First-principles data

With MACE-MPA-0 (machine-learned potential), we obtain for BaZn2 [Imma] an atomic volume of 26.7 Å^3/atom. With HLE17, we obtain for hexagonal Ag₃Al₂Sr [#191] (uniaxial strain ε = +3% along [0001]) a density of states within about 0.2 eV of the Fermi energy of 0.474 states/eV per atom. Calculations on Si4Ge3Sn [Pmm2] (+3% biaxial strain in the (010) plane) with SevenNet-l3i5 (machine-learned potential) yield an atomic volume of 24.1 Å^3/atom. With PBEsol, we obtain for YAuO2 [P63/mmc] (+3% uniaxial strain along [11-20], other dimensions held) (remark: without LO-TO splitting) a highest optical phonon frequency at Γ of 666 cm⁻¹. Calculations on orthorhombic O₃RuSr (+3.38% [010]/[100] shear strain) with PBEsol (remark: doubtful: the average over energy may be far from the value at the Fermi level itself, and can even change the other way) yield a density of states within about 0.4 eV of the Fermi energy of 0.831 states/eV per atom. With MACE-MPA-0 (machine-learned potential), we obtain for L12 TiPd3 [Pm-3m] (-3% biaxial strain in the (111) plane) an atomic volume of 14.5 Å^3/atom. In experiments on unstrained TiPd3 (Pm-3m), the volume is 13.94 Å³/atom (diffraction). Calculations on orthorhombic AlIr₆Mg₅ [#71] with MACE-MPA-0 (machine-learned potential) yield a ΔE_f of -0.42 eV atom⁻¹. With mTASK, we obtain for tetragonal Ba₃In₂O₆ [#139] (+1.5% strain along the [100] axis, no transverse cell relaxation) a calculated electronic band gap of 2.10 eV. Experiment gives unstrained Ba3In2O6 (tetragonal, I4/mmm) a band gap of 2.8 eV (powder). With r2SCAN, we obtain for rhombohedral Al₇P₆Sb [#160] a ΔE_f of -0.63 eV atom⁻¹. Calculations on H2Ca2O3 [P-3m1] with r2SCAN+rVV10 yield an atomic volume of 11.7 Å^3/atom. Calculations on cubic CuGaMgPt [#216] with PBEsol yield a density of states within about 0.2 eV of the Fermi energy of 0.299 states/eV per atom, a mean magnitude of the group velocity on the Fermi surface of 10.65 10⁵ m/s, an isotropic shear modulus μ (Hill approximation) of 28.22 GPa, a VRH Young's modulus of 79.12 GPa, a single-crystal elastic constant C11 of 141.2 GPa and a single-crystal elastic constant C12 of 130.7 GPa. Calculations on cubic Re₂V [#227] (at the lattice parameters of VMn₂) with MACE-MPA-0 (machine-learned potential) yield a bulk modulus K of 932 GPa. Calculations on cubic PbSnV₆ [#200] with HISS yield a min. optical phonon freq. at Γ (imag. as negative) of 80.68 cm⁻¹. Calculations on anti-K2NiF4-type Bi₂Ca₄O with r2SCAN+rVV10 yield a calculated minimum direct band gap of 1.469 eV. With r2SCAN, we obtain for tetragonal Au₄LaSn₃ [#123] a volumetric mass density of 11.19 g cm⁻³, a nearest-neighbor distance averaged over all atoms of 2.821 angstrom, a lattice parameter a of 4.810 angstrom, a unit cell dimension c of 8.231 angstrom and an average first-shell bond length around the Sn site of 2.769 angstrom. Calculations on orthorhombic FeO₆Ti₃ [#36] with r2SCAN yield a volumetric mass density of 5.048 g cm⁻³, a nearest-neighbor distance averaged over all atoms of 1.996 angstrom, a lattice parameter a of 7.888 angstrom, a lattice parameter b of 9.760 angstrom, a unit cell dimension c of 5.050 angstrom and a ⟨d_NN⟩ (Ti site, 7-fold coordination) of 2.083 angstrom.